Simulation summary

compound & symmetry & case & theory & remark & result & experiment \\
\hline
CsVO$_{3}$ & Pbcm & - & HSE06+D3 & - & unit cell dimension a 5.381 Å; lattice parameter b 12.042 Å; lattice constant c 5.740 Å & a = 5.393, b = 12.249, c = 5.786 Å (diffraction, on the paper's own axes) \\
Cs4Ge(P2Se6)2 & Pca21 & on the r2SCAN+rVV10 structure & G0W0@r2SCAN & - & theoretical energy gap 2.7 eV & Cs4Ge(P2Se6)2 (orthorhombic): band gap 2.0 eV \\
Au2HfAl & Fm-3m & - & vdW-DF2 & - & formation energy from the elements -0.4 eV/atom & - \\
FeTe$_{2}$O$_{5}$Br & P2$_{1}$/c & - & PBE0 & - & spin moment of iron 3.97 μ_B & ordered moment 4.02 μB (single crystal, for Fe, amplitude of incommensurate modulated moment, combined 1.8 K and 5 K data, neutron diffraction) \\
L12-ordered CoPt$_{3}$ & - & - & r2SCAN+D3 & - & unit cell dimension a 3.852 Å & a = 3.831 Å (Cu3Au (L1_2) type, ordered at 700 C) \\
chalcopyrite CuAlS$_{2}$ & - & - & optB88-vdW & - & elastic stiffness c33 114 GPa; elastic stiffness c44 48.1 GPa; elastic stiffness c66 47.4 GPa & - \\
Ti$_{2}$AlN MAX phase & - & - & OFR2 & - & shear modulus of a randomly oriented polycrystal 128 GPa; effective isotropic Young modulus Y 306 GPa; aggregate Poisson's ratio 0.198; elastic stiffness c11 336 GPa; elastic stiffness c12 74.0 GPa; elastic stiffness c13 97.0 GPa & shear modulus 124 GPa (MAX phase, hexagonal), Young's modulus 277 GPa (ultrasonic pulse echo), Poisson's ratio 0.18 (MAX phase, hexagonal) \\
triclinic CuWO$_{4}$ & - & - & r2SCANh & in its own antiferromagnetic order & net spin moment 0.0 Bohr magnetons per atom & - \\
LuFe$_{2}$O$_{4}$ & R-3m & - & HSEsol & in its own antiferromagnetic order & net spin moment 0.0 Bohr magnetons per atom & saturation moment per atom 0.4143 μB (charge-ordered layered rhombohedral-derived, magnetisation) \\
XA-type Fe$_{2}$CoSi & - & - & GGA-PBEsol & - & atomic volume 11 Å^3/atom & - \\
HfB2O5 & P21/c & - & r2SCANh & - & elastic stiffness c33 472 GPa; elastic stiffness c44 163 GPa; elastic stiffness c66 137 GPa & - \\
phenakite (Be$_{2}$SiO$_{4}$) & - & - & RPBE & - & unit cell dimension a 12.676 Å; lattice constant c 8.385 Å & a = 12.45, c = 8.23 Å (phenakite) \\